Calculated properties

Compound; Symmetry; System; Theory; Remark; ΔEf [eV atom⁻¹]; expt.
ordered Nb0.5Ta0.5C; P4/mmm, No. 123; -; DFT (r2SCAN); -; -0.72; -
ZrSe2; P42/nmc; -; PET-OMAD-S (machine-learned potential); -; -1.09; -
PbCuSe2; P4/mmm; -; DFT (LDA); -; -0.02; -
CdTiCo6C2; P4/mmm, No. 123; -; DFT (PBEsol); -; -0.15; -
Mg2Cd2Zn3O7; R3m; -; DFT (PBEsol); doubtful: it includes the strain energy of another functional's geometry; -1.62; -
CrVO3; R3, No. 146; -; PBE+rVV10L; doubtful: it includes the strain energy of another functional's geometry; -2.17; -
Cd5S4Se; Immm; -; DFT (PBE); -; -0.49; -
CdCaO2; P-4m2; -; DFT (PBE); doubtful: it includes the strain energy of another functional's geometry; -1.90; -
Zr2RhGa; Pmmm; -; DFT (PBE); doubtful: it includes the strain energy of another functional's geometry; -0.59; -
Pd2Si; Pnma, No. 62; -; DFT (PBE); doubtful: it includes the strain energy of another functional's geometry; -0.65; Pd2Si (P-62m): formation enthalpy = -240 kJ/mol (298 K)
Pt2PdNiSi4; Pm, No. 6; -; DFT (r2SCAN); doubtful: it includes the strain energy of another functional's geometry; -0.60; -
Au2In; P63/mmc, No. 194; -; DFT (PBE); -; -0.10; -
Zn7S2Se5; R3m, No. 160; -; PBE+D3(BJ); doubtful: it includes the strain energy of another functional's geometry; -0.70; -
β-Si3N4; P63/m; started as P63/m; DFT (r2SCAN); doubtful: it includes the strain energy of another functional's geometry; -1.33; formation enthalpy = -828 kJ/mol (powder, 298.15 K, fluorine combustion calorimetry)
SnZr2SiO8; Cmm2, No. 35; -; DFT (PBEsol); -; -2.75; -
GeSiCSn; Pmm2; -; MACE-MPA-0 (machine-learned potential); doubtful: it relaxed to a cell whose proportions differ from the given one's by over 8%; 0.29; -